DFT results

* Rb2ZnNiCl6 (space group P-3), neutral Cl vacancy, 30-atom cell: DFT-r2SCAN average outward displacement of the defect's nearest neighbors 0.175 angstrom, displacement d_max of the most displaced host atom 0.281 angstrom
* CsLi2Cl3(1 1 0) (space group #63), 14.6 Å film: MS2 electron affinity (EA) 1.09 eV
* 2H-MoTe2 (space group P63/mmc), sheet, 3 layers: rev-vdW-DF2 electron affinity (EA) 4.16 eV; vs expt.: MoTe2 (P63/mmc): electron affinity 4.14 eV (film, 5.6 nm, UPS valence edge combined with the Tauc gap)
* Hf2CN (space group P4/mmm), S substituting for N, 25% S: DFT-r2SCAN a 3.296 angstrom, unit-cell parameter c 4.649 angstrom, average distance from the dopant site to its 6 nearest neighbors 2.453 angstrom, per-atom volume change ΔV/V_0 5.667 %
* In2AlAs3 (space group #156): SevenNet-l3i5 (machine-learned potential) ΔE_f -0.30 eV per atom
* InYAl2N4(11-20) (space group #156), 6.8 Å film: DFT-PBEsol (remark: doubtful: it includes the strain energy of another functional's geometry) surface energy per unit area 1.22 J/m²
* V2AlO4 (space group Imma), Mn substituting for V (6-fold site), 1 in 8: DFT-PBEsol near-Fermi-level density of states (DOS, window half-width ≈ 0.4 eV) 0.488 states/eV per atom, spin polarization P close to the Fermi level 83.84 %, total spin moment m_s of the cell 21.98 μ_B, largest on-site spin moment 3.841 μ_B
* Si7C (space group #215), V_Si^{×} defect (next to 4 Si), 32-atom cell: DFT-PBE near-Fermi-level density of states (DOS, window half-width ≈ 0.4 eV) 0.130 states/eV per atom
* Ni2B (space group #140), V_Ni^{×} defect, 24-atom cell: DFT-PBE average outward displacement of the defect's nearest neighbors -0.031 angstrom, displacement d_max of the most displaced host atom 0.139 angstrom
* cubic SrF2 (space group Fm-3m), (110) surface, 4.1 Å film: HSE06@PBE calculated smallest direct gap 7.766 eV
* Bi2BrCl2I3, ultrathin sheet: LAK (remark: doubtful) IP 7.05 eV
* B1 CaSe(0 0 1), 8.8 Å film: DFT-PBE (remark: doubtful: it includes the strain energy of another functional's geometry) surface energy per unit area 0.37 J/m²
* GeSi5 (space group #44), V_Si^{×} defect (next to 2 Ge and 2 Si), 30-atom cell, Si-rich: DFT-PBEsol E_form 3.14 eV
* Mo4Ag(0 1 0) (space group #69), 4.4 Å film: DFT-PBE mean nearest-neighbor separation 2.569 angstrom, slab thickness d between the centres of the outermost atoms 2.576 angstrom, minimum nearest-neighbour distance 2.419 angstrom
* Li2RuSb2 (space group Cmcm): DFT-PBEsol near-Fermi-level density of states (DOS, window half-width ≈ 0.2 eV) 0.460 states/eV per atom
* Au2Ag7InSn2 (space group #38): PET-MAD-S 1.6 (machine-learned potential) cell volume per atom 19.3 Å^3/atom
* BiSb3Te6 (space group Cm), sheet, 2 layers: PBE+D3(BJ) cleavage energy 0.46 J/m²
* Pb3ZrTi2O9 (space group #35), Zr_Ti^{×} defect, 30-atom cell: r2SCANh calculated largest spacing between adjacent energy levels near the Fermi level 3.463 eV, calculated energy gap between occupied and unoccupied states 3.463 eV
* InAlNSb (space group #156), H_i^{×} defect, 36-atom cell: DFT-PBE near-Fermi-level density of states (DOS, window half-width ≈ 0.4 eV) 0.244 states/eV per atom
* NaLiTiMoO6 (space group #146): revPBE calculated band gap 2.37 eV
* WPt (space group #123): PET-MAD-S 1.6 (machine-learned potential) ΔE_f -0.20 eV per atom
* MgZnSe2 (space group #160): SevenNet-l3i5+D3(BJ) (machine-learned potential) lowest ω_opt(Γ) (< 0 if imaginary) 42.12 cm^-1
* VNb2CN2 (space group #187): DFT-PBE near-Fermi-level density of states (DOS, window half-width ≈ 0.4 eV) 0.431 states/eV per atom
* Pb2SnS2Se(11-20) (space group #156), 8.5 Å film: DFT (LDA) IP 4.71 eV